Crystal  Space group  Case  Theory  Remark  Result  lab value
TaMoCo₅Ni intermetallic  P4/mmm, no. 123  -  PBEsol+SOC  -  density of states within about 0.2 eV of the Fermi level 0.807 states/eV per atom; largest spin moment on one atom 0.305 μB; largest orbital moment on one atom, in size 0.010 μB  -
L12 Co₃Ti  Pm3̄m, no. 221  -1.5% uniaxial strain along [111]  EAM (force field)  -  volume 12.5 Å³/atom  unstrained Co3Ti (Pm-3m): volume = 11.38 Å³/atom (diffraction)
Ta₄CoNi₃Si₄ (tantalum cobalt nickel silicide)  Pmm2, no. 25  -  PBEsol  without LO-TO splitting  highest zone-center phonon 374 cm-1  -
KLaZrSnO6  I-4  -2% biaxial strain in the (110) plane  r2SCAN  -  energy relative to the unstrained cell 13.05 meV/atom; mean in-plane stress, positive in tension -7.652 GPa  -
ordered Si₁.₅Ge₀.₅C  Cm, no. 8  +0.75% biaxial strain in the (001) plane  PBEsol  -  density of states within about 0.4 eV of the Fermi level 0.138 states/eV per atom; energy relative to the unstrained cell 1.044 meV/atom; mean in-plane stress, positive in tension 1.915 GPa  -
Sc2CrPt9  P4/mmm  -  AM05+SOC  -  density of states within about 0.4 eV of the Fermi level 0.830 states/eV per atom; largest spin moment on one atom 2.689 μB; largest orbital moment on one atom, in size 0.150 μB  -
C₃₄H₂₂S₄  C2/m, no. 12  at 1 GPa  HSE06+D3(BJ)  -  calculated smallest direct gap 1.124 eV; hole mass (harmonic mean over directions) 0.969 m_e  -
CaCuO₂ (calcium copper oxide)  Cmmm, no. 65  at 12 GPa  PBEsol  -  density of states within about 0.2 eV of the Fermi level 0.260 states/eV per atom  -
SnGe11  C222  -1.5% biaxial strain in the (010) plane, other dimensions held  GFN1-xTB (tight binding)  -  calculated band gap 0.00 eV  -
CuZrP₂ (copper zirconium phosphide)  P4/nmm, no. 129  -  HSE06  -  formation energy -0.88 eV/atom  -
Ta2Se3  P21/m  +0.75% biaxial strain in the (100) plane  HISS  -  density of states within about 0.2 eV of the Fermi level 0.230 states/eV per atom; energy relative to the unstrained cell 1.488 meV/atom; mean in-plane stress, positive in tension 1.512 GPa  -
wolframite InO₄Ta  -  +2% biaxial strain in the (010) plane  HSE06  -  calculated smallest direct gap 5.197 eV; median energy of the optical transitions 9.402 eV  -